crystal, symmetry, case, theory, remark, result, observed
BiO₃Ru, R3c, "substitutional P on the O site, 8.33% P substitution", DFT (PBE), -, unit-cell edge length c 13.53 Å; average bond length at the dopant site (2 nearest neighbors) 2.198 Å; change in cell volume per atom 7.089 %, -
AsBrSb₄Te₄, -, "neutral Te vacancy (site 1 of 4) in a sheet, 20-atom host supercell", HSE06@PBE, -, theoretical largest energy gap near the Fermi level 0.536 eV; theoretical E_LUMO − E_HOMO 0.536 eV, -
TaNbN2, P-6m2, -, MACE-MPA-0 (machine-learned potential), -, cell volume per atom 10.8 Å^3/atom, -
ZnTiAs2S8, C2, -, DFT-LDA, doubtful: the gap is so narrow that the bands may be inverted, mh* (harmonic average over directions) 1.168 mₑ, -
MgO₄Zn₃, P3m1, "neutral H interstitial, 32-atom host supercell", DFT (PBEsol), -, theoretical largest energy gap near the Fermi level 1.012 eV; theoretical E_LUMO − E_HOMO 0.000 eV, "MgO4Zn3 (alloy, P63mc): band gap 3.83 eV (film, optical absorption)"
STi, P-6m2, -, DFT (r2SCAN), -, a-axis length 3.268 Å; unit-cell edge length c 3.215 Å, "a = 3.287, c = 3.21 Å (powder)"
AgCo₂Cu, P4mm, -, DFT (r2SCAN), -, magnetic moment 0.91 μB per atom, -
CIn₂Te(11-20) surface, R3m, 3.9 Å thick film, DFT (PBEsol), -, surface formation energy 0.49 J m-2, -
B2 CsI, -, -, DFT (PBEsol), -, cell volume per atom 46.0 Å^3/atom, volume 47.62 Å³/atom (diffraction)
Hf₂SeTe₃, P3m1, "neutral Hf vacancy (next to 6 Te), 24-atom host supercell", PBE+D3(BJ), -, average outward displacement of the defect's nearest neighbors -0.127 Å; largest host-atom relaxation distance 0.154 Å, -
Ge₃Si₅, Cm, "neutral Ge vacancy (site 2 of 3), 32-site supercell, μ_Ge at the Ge-rich limit", DFT-LDA, doubtful: it includes the strain energy of another functional's geometry, ΔEf 3.51 eV, -
AuCrS2, R-3m, "neutral C interstitial, 32-atom cell", DFT (PBEsol), -, total spin moment ms of the cell 2 μ_B; highest spin moment of any atom 2.529 μ_B, -